{"compound": "Co2AlRh3S8 (02-21)", "space_group": "No. 166", "method": "r²SCAN+rVV10", "valence band maximum below the vacuum level [eV]": 5.43}
{"compound": "BaRuIrB2", "space_group": "No. 119", "method": "Meep, on r²SCAN", "wire-grid polarizer extinction ratio at 248 nm [dB]": 33.2, "transmission of the wire grid at 248 nm [%]": 44}
{"compound": "Li5MgZnAs3", "space_group": "Cm", "method": "DD-RSH-CAM with spin-orbit coupling", "theoretical smallest vertical gap relative to the band gap Eg, both from DD-RSH-CAM [eV]": 0.24}
{"compound": "B4As3P", "space_group": "No. 215", "system": "temperature: 300", "method": "Boltzmann equation in the hybrid HSE06", "Tr(κph)/3 at 300 K at the HSE06 level [W m-1 K-1]": 442.0, "HSE06 Boltzmann-transport lattice thermal conductivity κl along the poorest-conducting direction at 300 K [W m-1 K-1]": 442.00, "max/min LTC anisotropy at 300 K (DFT-HSE06 + BTE)": 1.00, "average fractional linewidth Γ/ω at T = 300 K from the HSE06 phonon BTE [%]": 0.10, "off-diagonal fraction κOD/κL at 300 K from phonon Boltzmann transport at the HSE06 level [%]": 0.00}
{"compound": "WFe7Al12Si10", "space_group": "No. 146", "method": "DFT (r2SCAN)", "magnetic moment per atom [Bohr magnetons per atom]": 0.20}
{"compound": "cadmium silicon arsenide", "space_group": "No. 122", "system": "temperature: 300", "method": "Boltzmann equation in PET-MAD, on a structure that the potential relaxed and DFT didn't", "off-diagonal share of the lattice thermal conductivity at 300 K in an MLIP-based BTE calculation [%]": 1.35, "fraction of the scattering of heat-carrying phonons arising from four-phonon (4ph) processes at 300 K in a Boltzmann transport calculation with a machine learning interatomic potential (MLIP) [%]": 11.2, "MFP below which phonons contribute 50% of κ_lat at 300 K (ML potential, BTE) [nm]": 249.7, "BTE-calculated a-axis lattice thermal conductivity κL at T = 300 K using a machine learning potential (MLP) [W m-1 K-1]": 8.96, "κph,b (300 K, MLIP + BTE) [W m-1 K-1]": 8.96, "κph ∥ c (300 K, BTE, ML potential) [W m-1 K-1]": 8.45}
{"compound": "La2BiO2", "space_group": "I4/mmm", "method": "DFT (PBEsol)", "cell volume per atom [Å3/atom]": 22.9}
{"compound": "Cr2NbN3", "space_group": "P63/mmc", "method": "DFT (r2SCAN)", "E_form [eV atom⁻¹]": -1.01}
{"compound": "MgGeN2", "space_group": "I-42d", "method": "r²SCAN+rVV10", "theoretical electronic band gap [eV]": 3.18, "experiment": "MgGeN2 (Pna21): band gap 4.28 eV (film, optical transmittance)"}
{"compound": "K4Sr3Bi(CO3)4SF3", "space_group": "No. 25", "method": "HSE06 with spin-orbit coupling", "HSE06+SOC band gap [eV]": 1.31, "valence-band-edge spin splitting calculated with HSE06 [meV]": 187, "VBM k-linear spin-splitting strength (HSE06+SOC) [eV Å]": 2.42, "HSE06 Rashba fraction of the VBM spin texture [%]": 52, "HSE06 VB-edge uniaxial spin fraction [%]": 100, "HSE06-calculated overall uniaxial share of spin polarisation at the valence band edge [%]": 100}
{"compound": "In2GaS4", "space_group": "Fd-3m", "method": "DFT (r2SCAN)", "cell volume per atom [Å3/atom]": 22.2}
{"compound": "Sc2O", "space_group": "Pn-3m", "method": "r²SCAN+rVV10", "incompressibility [GPa]": 99}